{"compound": "Al4FeHgO8", "space_group": "#216", "method": "DFT-PBEsol", "net magnetic moment μ [μ_B/atom]": 0.29}
{"compound": "Ba2CuTeO6", "space_group": "I4/mmm", "method": "DFT-PBEsol", "bulk modulus K [GPa]": 97}
{"compound": "Cu2InO4Sc", "space_group": "#164", "method": "GLLB-SC", "hole effective mass (harmonic mean over directions) [m0]": 2.873}
{"compound": "AgCaP", "space_group": "#189", "system": "+1.5% uniaxial strain along [0001]", "method": "DFT-PBE", "unit-cell edge length a [Å]": 7.040, "lattice constant c [Å]": 4.265, "theoretical density [g/cm^3]": 4.870, "nearest-neighbor distance averaged over all atoms [Å]": 2.763, "shortest P–neighbor distance in the first coordination shell [Å]": 2.679, "largest P–ligand distance in the first coordination shell [Å]": 3.011, "lab value": "unstrained AgCaP (P-62m): a = 7.045, c = 4.174 Å (powder, Guinier X-ray diffraction)"}
{"compound": "inverse spinel Mg2SnO4", "space_group": "Imma", "system": "+3% shear strain between [010] and [001]", "method": "PBE+D3", "E_strain [meV/atom]": 3.171, "stress in shear [GPa]": 2.810}
{"compound": "EuIn6Ni7", "space_group": "#72", "method": "PBE+U", "largest single-site spin moment (m_max) [μ_B]": 6.730}
{"compound": "PtNiSi", "space_group": "P63/mmc", "method": "DFT-PBE", "remark": "doubtful: it includes the strain energy of another functional's geometry", "formation energy per atom [eV per atom]": -0.45}
{"compound": "HfN", "space_group": "P63/mmc", "method": "DFT-PBE", "density of states at the Fermi level [states/eV per atom]": 0.278}
{"compound": "TiPtZn2", "space_group": "Fm-3m", "method": "DFT-r2SCAN", "V/N [Å³ per atom]": 14.3}
{"compound": "FePd", "space_group": "#166", "method": "PET-OMat-S (machine-learned potential)", "V/N [Å³ per atom]": 13.9}
{"compound": "GaIr2Pb", "space_group": "#187", "method": "PET-OMAD-S (machine-learned potential)", "V/N [Å³ per atom]": 18.5}
{"compound": "hexagonal La2O3", "method": "PBE+D3(BJ)-ATM", "theoretical band gap Eg [eV]": 3.85, "lab value": "band gap = 6.0 eV (indirect, approximate)"}
{"compound": "Cd3S2Se", "space_group": "#156", "method": "DFT-r2SCAN", "hole effective mass (harmonic mean over directions) [m0]": 0.367}
{"compound": "tetragonal PbTiO3", "space_group": "P4mm", "system": "+1.6% uniaxial strain along [110], other dimensions held", "method": "DFT-PBEsol", "theoretical smallest direct gap [eV]": 2.152}
{"compound": "CCr2Mo4N", "space_group": "#164", "method": "PW91", "remark": "doubtful: it includes the strain energy of another functional's geometry", "formation energy per atom [eV per atom]": 0.14}
{"compound": "Al4B4N7P", "space_group": "Pmm2", "method": "r2SCAN+D3(BJ)", "theoretical density [g/cm^3]": 2.392, "nearest-neighbor distance averaged over all atoms [Å]": 1.600, "unit-cell edge length a [Å]": 2.870, "cell length b [Å]": 13.25, "lattice constant c [Å]": 5.115, "mean distance d_avg of the 3 nearest atoms from the P site [Å]": 1.840}
{"compound": "ordered Sn0.25Ge0.75Te", "space_group": "#12", "system": "-3.6% uniaxial strain along [100], other dimensions held", "method": "MACE-MPA-0 (machine-learned potential)", "E_strain [meV/atom]": 8.130, "uniaxial tensile stress (negative in compression) [GPa]": -2.597}
{"compound": "In2GaAlSb4", "space_group": "Pm", "method": "DFT-PBE", "formation energy per atom [eV per atom]": -0.14}
{"compound": "ordered AlSe0.75S0.25", "space_group": "#156", "method": "PBE+D3(BJ)", "frequency of the lowest Γ-point optical mode (negative values denote imaginary frequencies) [cm⁻¹]": 22.28}
{"compound": "Co2MoSi2V", "space_group": "#31", "system": "-1.5% biaxial strain in the (001) plane", "method": "DFT-PBEsol", "largest V–ligand distance in the first coordination shell [Å]": 3.160, "out-of-plane strain normal to (001) [%]": 1.233}
{"compound": "Ba4ClFP2", "space_group": "#12", "system": "+1% biaxial strain in the (010) plane", "method": "DFT-PBEsol", "V/N [Å³ per atom]": 32.0}
{"compound": "F6LiNa5", "space_group": "#12", "method": "PET-MAD-S 1.6 (machine-learned potential)", "V/N [Å³ per atom]": 11.5}
{"compound": "chalcopyrite CuInSe2", "system": "-3% uniaxial strain along [001]", "method": "MACE-MPA-0+D3(BJ) (machine-learned potential)", "E_strain [meV/atom]": 1.959, "uniaxial tensile stress (negative in compression) [GPa]": -0.813}
{"compound": "P4Si3", "space_group": "#176", "system": "at 1.5 GPa", "method": "DFT-PBE", "V/N [Å³ per atom]": 21.4}